DFT results

| Crystal | Space group | Case | experimental value | Functional | Remark | top zone-centre optical mode [cm⁻¹] |
|---|---|---|---|---|---|---|
| InBPAs | P-4m2 | - | - | GGA-PBE | without LO-TO splitting | 593 |
| HgMg3S3Te | Cm | - | - | SevenNet-l3i5 (machine-learned potential) | without LO-TO splitting | 317 |
| MoSnO₄ | Pmn2₁ | - | MoSnO4 (P213): highest zone-centre phonon = 911 cm⁻¹ (nanostructure, Raman) | CHGNet 0.3.0 (machine-learned potential) | without LO-TO splitting | 592 |
| ZrGeO₄ (zirconium germanate) | Cmmm | - | ZrGeO4 (I41/a): highest zone-centre phonon = 802 cm⁻¹ (powder, Raman spectroscopy) | PBE+U | without LO-TO splitting | 757 |
| Ga₂PAs | P3m1 | - | - | GGA-PBE | without LO-TO splitting | 336 |
| wurtzite zinc selenide | - | (0001) biaxial strain, ε = -1% | unstrained ZnSe (zinc blende, F-43m): highest zone-centre phonon = 205 cm⁻¹ (powder, 300 K, Raman scattering) | GGA-PBE | without LO-TO splitting | 203 |
| TiO₂ (titanium dioxide) | Fd-3m | ε_biax = -2.25% in the (110) plane, all other strains zero | unstrained TiO2 (rutile, P42/mnm): highest zone-centre phonon = 826 cm⁻¹ (single crystal, B2g mode) | GGA-PBEsol | without LO-TO splitting | 1058 |
| In3NAs2 | I-4m2 | - | - | PBE+D3(BJ) | without LO-TO splitting | 376 |
| KLuAg8Sb4 | C2/m | - | - | PET-OMAD-S (machine-learned potential) | without LO-TO splitting | 186 |
| CoSe (cobalt(II) selenide) | P6₃/mmc | - | - | GGA-PBEsol | without LO-TO splitting | 252 |
| double perovskite cesium silver indium bromide | - | P = 1.5 GPa | - | GGA-PBEsol | without LO-TO splitting | 189 |
| BO₂N | - | 2D sheet | - | SevenNet-0 (machine-learned potential) | without LO-TO splitting | 1043 |